According to MS-B86bl, Ru₃Pt (Pm3̄m) has a calculated band-gap energy of 0.00 eV.
According to DFT (LDA), Al8CuIr3 (P422) has a ΔE_f of -0.49 eV per atom.
At the PET-MAD-S 1.6 (machine-learned potential) level, TaVSe5 (P-1) shows an atomic volume of 22.1 Å3/atom.
Measurements on MnCo2Ge (L21 Heusler, Fm-3m) at ambient pressure find a band gap of 0 eV (metallic, no gap). According to DFT-HSE06, MnCo₂Ge (Fm3̄m) (at a pressure of 10 GPa) has a calculated band-gap energy of 0.00 eV.
At the MACE-MPA-0 (machine-learned potential) level, Ba₄SrAu₂S₄O₄ (Immm) (remark: doubtful: the cell and its end members may not have kept one structure) shows a mixing energy relative to Ba₄SrAu₂O₈ and Ba₄SrAu₂S₈ in the I4/mmm structure of 49.29 meV per atom.
Experiment gives unstrained Pt (Fm-3m) a plasma energy of 5.1 eV. Experiment gives unstrained Pt (fcc, Fm-3m) a plasma energy of 5.15 eV (optical). According to OFR2, face-centered cubic Pt (+3% strain along [001], no Poisson relaxation) has an average DOS within approximately ±0.2 eV of the Fermi level of 1.866 states/eV per atom, a ⟨v_F⟩ of 4.100 10⁵ m/s, a Drude plasma energy ħω_p averaged over directions of 8.563 eV, an ω_p (basal plane) of 8.574 eV, an ω_p ∥ c of 8.543 eV and a ρ_0λ averaged over transport directions of 3.641 10⁻¹⁶ Ω m².
According to DFT-PBEsol, ScPd₂Al₃ (P6/mmm) (remark: without LO-TO splitting) has a maximum zone-center phonon frequency (no LO-TO splitting) of 509 cm-1.
At the DFT-r2SCAN level, Be₃CdSe₂Te₂ (C2) shows a low-frequency dielectric constant of 9.2.
According to DFT-PBEsol, NaLaS₂ (R3̄m) has a maximum zone-centre phonon frequency ω_max of the modelled cell of 259.2 cm-1.
According to SevenNet-0 (machine-learned potential), SrAg₂Ga (R3̄m) (-0.8% uniaxial strain parallel to [11̄00]) (remark: without LO-TO splitting) has a maximum zone-center phonon frequency (no LO-TO splitting) of 136 cm-1.
According to DFT-HSE06, Ca₃SnPb₂Te₆ (C2/m) has a mean Sn–neighbor distance (6 nearest neighbors) of 3.185 Å and a mean Pb–neighbor distance (6 nearest neighbors) of 3.230 Å.
According to DFT (LDA), ZrFeRhGa (F4̄3m) (at a pressure of 3 GPa) has an average DOS within approximately ±0.2 eV of the Fermi level of 0.169 states/eV per atom and a ⟨v_F⟩ of 2.921 10⁵ m/s.
At the r²SCANh level, Al₂AsSb (P4̄m2) (-1.2% equibiaxial strain in (001)) shows an atomic volume of 25.5 Å3/atom.
According to DFT-r2SCAN, LuInTa2O8 (Cm) has an average distance from the Ta site to its 6 nearest neighbors of 2.013 Å.
According to DFT-r2SCAN, BeZnTeS (Cm) has a maximum zone-centre phonon frequency ω_max of the modelled cell of 526.3 cm-1 and a mixing energy relative to BeZnS₂ and BeZnTe₂ in the Cm structure of 65.66 meV per atom.
According to DFT (LDA), HgZn₃SeTe₂S (Pm) has an atomic volume of 24.9 Å3/atom.